Calculated properties

r²SCAN0 predicts that Ba16Zr7MoO32 [P4/mmm] has a computed band gap of 2.97 eV. DFT (LDA) predicts that the (310) C3O2Y8 surface [C2/m, #12] has a surface energy of 1.26 J/m². r²SCAN+rVV10 predicts that orthorhombic GeTe has a formation energy of -0.03 eV per atom. In experiments on GeTe (R3m), the formation enthalpy is -49.6 kJ/mol, or -0.257 eV per atom (at 298 K). r²SCAN+rVV10 gives the Ne_i defect in ordered Hg0.75Zn0.25Se [I-42m, #121] a binding energy of one added Ne atom of -0.71 eV, a volume that one added Ne atom takes up of 8.6 Å³ and a change of the cell's net moment with one Ne atom added of 0.00 μB.